We ran HSE06 hybrid DFT on cubic Cs4AuCl3 (space group Pm-3m) and found that its calculated min. direct gap is 3.54 eV.

We ran HSE06 hybrid DFT on hexagonal CsTiBO4 (space group P63mc) and found that its calculated min. direct gap is 5.64 eV.

We ran HSE06 hybrid DFT on monoclinic K2Li3AuO4 (space group C2/m) and found that its calculated min. direct gap is 4.06 eV.

When tetragonal Rb2MgCrF6 (space group P4/mbm) is calculated with r2SCAN+U, the calculated min. direct gap is 1.77 eV.

We ran r2SCAN meta-GGA on monoclinic NaUOsO6 (space group Cm) and found that its calculated min. direct gap is 0.62 eV.

Experimentally, GaPO4 (C2221) has a density of 3.26 g/cm³ (orthorhombic (pseudotetragonal), metastable modification, X-ray density). Experimentally, GaPO4 (P3121) has a band gap of 7.1 eV. When low-cristobalite gallium orthophosphate is calculated with HSE06 hybrid DFT, the calculated min. direct gap is 6.61 eV, the crystal density is 3.07 g/cm3 and the formation energy with respect to competing phases is -85 meV/atom.

We ran HSE06 hybrid DFT on monoclinic Bi2B3O6(BO3) (space group C2) and found that its calculated min. direct gap is 5.52 eV.

We ran HSE06 hybrid DFT on trigonal CaMg2FeH8 (space group P-3m1) and found that its calculated min. direct gap is 4.18 eV.

We ran HSE06 hybrid DFT on orthorhombic Na2MnH2O (space group Cmc21) and found that its calculated min. direct gap is 3.50 eV.

When rhombohedral Ba2LaOsO6 (space group R-3) is calculated with PBE0, the calculated min. direct gap is 3.06 eV and the crystal density is 7.41 g/cm3.

We ran HSE06 hybrid DFT on tetragonal CsCuZn2Se3 (space group P42/mmc) and found that its calculated min. direct gap is 1.38 eV.

Experiment gives MgS (Fm-3m) a density of 2.68 g/cm³ (cubic, theoretical density). We ran r2SCANh on rock-salt magnesium sulphide (space group Fm-3m) and found that its calculated min. direct gap is 5.24 eV, its crystal density is 2.66 g/cm3 and its formation energy with respect to competing phases is -853 meV/atom.

When tetragonal AgCuAl2S4 (space group I-4) is calculated with r2SCANh, the calculated min. direct gap is 2.95 eV and the crystal density is 3.71 g/cm3.

We ran r2SCAN+rVV10 on tetragonal Tl4TeO5 (space group P41) and found that its calculated min. direct gap is 1.43 eV.

We ran HSE06 hybrid DFT on monoclinic ordered Ba0.5Ca0.5SiN2 (space group P21) and found that its calculated min. direct gap is 4.23 eV.

We ran r2SCAN+U on tetragonal Cs2MnFeO4 (space group I-4) and found that its calculated min. direct gap is 1.31 eV.

We ran HSE06 hybrid DFT on monoclinic LuY2O4F (space group C2/m) and found that its calculated min. direct gap is 5.05 eV and its crystal density is 6.38 g/cm3.

When CsGaSe3 (P21/c) is measured, the optical gap is 2.17 eV (at an unstated temperature, by diffuse reflectance, on a powder). When monoclinic CsGaSe3 (space group P21/c) is calculated with r2SCAN+rVV10, the calculated min. direct gap is 2.14 eV.

We ran HSE06 hybrid DFT on Rb2PtF6 (space group P-3m1) and found that its calculated min. direct gap is 4.93 eV.

We ran HSEsol on hexagonal RbPd2S2 (space group P-6m2) and found that its calculated min. direct gap is 1.71 eV, its crystal density is 4.92 g/cm3 and its formation energy with respect to competing phases is 80 meV/atom.

We ran HSE06 hybrid DFT on orthorhombic K2LiNbO4 (space group Cmc21) and found that its calculated min. direct gap is 5.49 eV.

When tetragonal CsNaTe (space group P4/nmm) is calculated with HSEsol, the calculated min. direct gap is 2.93 eV, the crystal density is 4.02 g/cm3 and the formation energy with respect to competing phases is -48 meV/atom.

When NaHS (space group Imm2) is calculated with HSE06 hybrid DFT, the calculated min. direct gap is 4.39 eV.

When monoclinic Be2SbO2 (space group P21/c) is calculated with r2SCAN+rVV10, the calculated min. direct gap is 0.36 eV.

When GeAs (monoclinic layered, C2/m) is measured, the band gap is 0.8 eV (single crystal, 77 K, scanning tunnelling spectroscopy). We ran HSE06 hybrid DFT on hexagonal germanium arsenide (GeAs) (space group P63mc) and found that its calculated min. direct gap is 0.69 eV.

When NaAgGa2Te4 (space group I-4m2) is calculated with HSEsol, the calculated min. direct gap is 0.91 eV and the crystal density is 5.42 g/cm3.

We ran HSE06 hybrid DFT on MgB2C2 (space group P-3m1) and found that its calculated min. direct gap is 3.93 eV, its crystal density is 3.18 g/cm3 and its formation energy with respect to competing phases is 180 meV/atom.

When orthorhombic CsKNiP2 (space group Cmcm) is calculated with HSE06 hybrid DFT, the calculated min. direct gap is 1.99 eV.

When tetragonal ordered Rb0.5Na0.5TlTe2 (space group I422) is calculated with HSE06 hybrid DFT, the calculated min. direct gap is 0.84 eV.

We ran r2SCAN+U on triclinic LiMnF4 (space group P1) and found that its calculated min. direct gap is 1.48 eV.

We ran HSE06 hybrid DFT on monoclinic Zn3VSiN5 (space group P21) and found that its calculated min. direct gap is 3.15 eV.

When cubic trisodium hexahydroaluminate (Na3AlH6) (space group Fm-3m) is calculated with HSE06 hybrid DFT, the calculated min. direct gap is 3.84 eV.